tetragonal Cs1 Hf2 In1 O6 (space group P4/mmm, No. 123), at 6 GPa; DFT-PBE (remark: doubtful: the gap is so narrow that the bands may be inverted); conduction-band effective mass 0.28 m_0
orthorhombic ordered W0.25Mo0.75Se2 (space group Pmm2, No. 25); rev-vdW-DF2; ρ 7.438 g/cm^3; mean nearest-neighbour (NN) spacing 2.541 Å; a-axis length 3.303 Å; b-axis lattice constant 13.04 Å; c-axis length 5.721 Å; mean distance between the selenium site and the 3 closest atoms 2.541 Å
CrBr3, sheet; DFT-PBE (remark: doubtful: it includes the strain energy of another functional's geometry); ΔHf -0.91 eV per atom
monoclinic Mg1 O6 Sn5 (space group Pm, No. 6); r²SCAN+D3(BJ); ρ 5.733 g/cm^3; mean nearest-neighbour (NN) spacing 2.125 Å; a-axis length 6.070 Å; b-axis lattice constant 3.820 Å; c-axis length 8.963 Å; conventional unit-cell parameter β 95.74 deg
rhombohedral Hf1 O8 Sn3 (space group R-3m, No. 166); DFT-PBE; computed band gap 1.09 eV
pyrochlore lanthanum dititanate; DFT-PBEsol; orientationally averaged effective hole mass (harmonic average) 0.648 m_0
tetragonal Ba2 Ce1 Mo1 S6 (space group P4/mmm, No. 123); WC (remark: doubtful); N(E) within ~0.2 eV of EF 0.446 states/eV per atom
ordered InSe0.5S0.5, two-dimensional (2D) nanosheet; PBE+D3 (remark: doubtful); ionization potential 6.27 eV
trigonal ordered In0.25Ga0.5Al0.25Se (space group P3m1, No. 156), -2% biaxial strain in the (0001) plane; PBE+D4; orientationally averaged effective hole mass (harmonic average) 0.439 m_0
monoclinic Cu3 Mg1 O4 (space group Cm, No. 8), at 5 GPa; revPBE; computed band gap 0.00 eV
monoclinic Au1 In1 Sn3 (space group Cc, No. 9); DFT-PBE; atomic volume 26.2 Å³/atom
B2 AlCo; DFT-PBEsol; ρ 6.360 g/cm^3; mean nearest-neighbour (NN) spacing 2.442 Å; a-axis length 2.820 Å; mean distance between the aluminum site and the 8 closest atoms 2.442 Å [experiment: density 6.14 g/cm³ (B2, from lattice parameters), a = 2.86 Å]
orthorhombic Al1 In1 N1 Sb1 (space group Pmm2, No. 25); DFT-PBE; B0 68 GPa
orthorhombic sodium lanthanum titanate (space group Amm2, No. 38), +2.4% biaxial strain in the (010) plane, other dimensions held; DFT-PBEsol; conduction-band effective mass 0.97 m_0
monoclinic Co4 Ir1 Pd1 Pt2 (space group P2/m, No. 10); WC (remark: doubtful: it includes the strain energy of another functional's geometry); ΔHf 0.05 eV per atom
Cl2 Hf4 O1 P2 Se3, two-dimensional (2D) nanosheet; DFT-PBE (remark: doubtful); ionization potential 5.22 eV
Cu3Au-type TiPt3; PET-OMat-S (machine-learned potential); ΔHf -0.86 eV per atom
rhombohedral ordered Sn0.5Ge2.5N4 (space group R-3m, No. 166); MACE-MPA-0 (machine-learned potential); ΔHf 0.07 eV per atom
monoclinic Bi1 K1 O6 Ti1 Zr1 (space group Cm, No. 8); DFT-PBEsol; computed direct band gap 3.111 eV
wurtzite MgTe (space group P63mc), +2.4% biaxial strain in the (11-20) plane, other dimensions held; DFT-PBE; strain energy 9.038 meV per atom; average in-plane normal stress (+ tensile, − compressive) 1.693 GPa
forsterite (dimagnesium silicate) (space group Pnma, No. 62), -0.75% uniaxial strain along [100]; DFT-r2SCAN; orientationally averaged effective hole mass (harmonic average) 2.111 m_0; strain energy 0.380 meV per atom; σ_uniaxial (tensile > 0) -1.373 GPa
rhombohedral ordered In0.25Ga0.5Al0.25Sb (space group R3m, No. 160); DFT-PBEsol (remark: without LO-TO splitting); maximum zone-center phonon frequency (no LO-TO splitting) 316 cm-1
body-centered cubic nickel; DFT-r2SCAN; N(E) within ~0.2 eV of EF 1.102 states/eV per atom; average vF 3.888 10⁵ m/s; spin polarization around the Fermi energy -71.67 %; maximum atom-resolved spin moment 0.623 μ_B [experiment: Ni (fcc, Fm-3m): ordered moment 0.6 μB (for Ni, 0 K, neutron diffraction)]
tetragonal Co2 Ni1 Ti1 (space group P4/mmm, No. 123), -0.8% biaxial strain in the (100) plane; DFT-PBEsol; c-axis length 3.510 Å; ρ 8.421 g/cm^3; mean nearest-neighbour (NN) spacing 2.486 Å; shortest center-to-vertex distance in the Co coordination polyhedron 2.486 Å; longest Co bond length in the first coordination shell 2.511 Å; out-of-plane strain ε⊥ for the (100) orientation 0.922 %
Pb3Se2Te (space group C2/c), -2.4% biaxial strain in the (100) plane, other dimensions held; MACE-MPA-0 (machine-learned potential); strain energy 10.97 meV per atom; average in-plane normal stress (+ tensile, − compressive) -2.410 GPa
Pt3PdSi4 (space group Pm); DFT-r2SCAN (remark: doubtful: it includes the strain energy of another functional's geometry); ΔHf -0.65 eV per atom
hexagonal Ag1 Al2 Cu1 (space group P-6m2, No. 187), -1.5% biaxial strain in the (0001) plane; EAM (force field) (remark: doubtful: it relaxed to a cell whose proportions differ from the given one's by over 8%); minimum optical phonon frequency ω_min at the Γ point (imaginary modes negative) 54.93 cm-1
tetragonal ordered Sr0.5Ca0.5Zr0.5Ti0.5O3 (space group P-42c, No. 112), +1% uniaxial strain along [001]; DFT (LDA); a-axis length 5.448 Å; c-axis length 8.126 Å; ρ 4.996 g/cm^3; mean nearest-neighbour (NN) spacing 2.070 Å; shortest center-to-vertex distance in the O coordination polyhedron 1.926 Å; longest O bond length in the first coordination shell 2.057 Å
triclinic ordered LiGaSi0.5Ge1.5O6 (space group P1, No. 1); MACE-MPA-0 (machine-learned potential); B0 99 GPa
Ga8Se5S3 (space group P3m1), -1.5% biaxial strain in the (0001) plane; PBE+D3(BJ); out-of-plane strain ε⊥ for the (0001) orientation 0.897 %
monoclinic Al1 Ga1 In1 Sb3 (space group Cc, No. 9); PET-OMat-S (machine-learned potential); polycrystalline P-wave velocity 3.883 km/s; vt (polycrystal) 2.185 km/s; elastic Debye temperature θD 227.8 K
hexagonal Ag1 Pd1 (space group P-6m2, No. 187); DFT-PBEsol; density of states at the Fermi level 0.451 states/eV per atom; average vF 7.038 10⁵ m/s